compound & symmetry & case & lab value & functional & remark & result \\
\hline
B1 caesium fluoride & - & - & volume = 27.11 Å³/atom (diffraction) & DFT (PBE) & - & cell volume per atom 28.6 Å³/atom \\
orthorhombic tritantalum pentanitride & - & structure relaxed at the r²SCAN level & - & B3LYP & - & calculated minimum direct band gap 2.84 eV \\
NaCl-type potassium bromide & - & - & C44 = 5.1 GPa (cubic, single crystal, 298 K) & DFT (PBE) & - & C33 30.4 GPa; C44 5.2 GPa; C66 5.2 GPa \\
fluorite ceric oxide & - & - & band gap = 3.19 eV & r2SCAN meta-GGA & - & calculated bandgap energy 2.15 eV \\
α-NbO2 & I41/a & - & bulk modulus = 235 GPa & RPBE & - & bulk modulus 189 GPa \\
3R-copper indium oxide & - & - & a = 3.292, c = 17.388 Å (delafossite) & HSEsol & - & lattice parameter a 3.279 Å; lattice constant c 17.178 Å \\
anatase (titanium(IV) oxide) & - & - & - & revPBE & the highest of several in any direction & zone-centre longitudinal optic mode frequency 798 cm-1 \\
paraelectric SbSI & Pnma & - & - & r²SCAN, Reuss's bound, as under hydrostatic pressure & - & bulk modulus 13 GPa \\
Li2SO4·H2O & P21 & structure relaxed at the r²SCAN level & - & an optimally tuned hybrid & - & calculated minimum direct band gap 10.26 eV \\
zinc-blende AlAs & F-43m & - & a = 5.661 Å (zincblende, 298 K) & BEEF-vdW & - & lattice parameter a 5.741 Å \\
siderite (iron(II) carbonate) & - & - & bulk modulus = 117 GPa & BLYP, under hydrostatic pressure & - & bulk modulus 92 GPa \\
Ca4Al6WO16 & I-43m & - & - & PBE0 & - & C33 116 GPa; C44 56.9 GPa; C66 56.9 GPa \\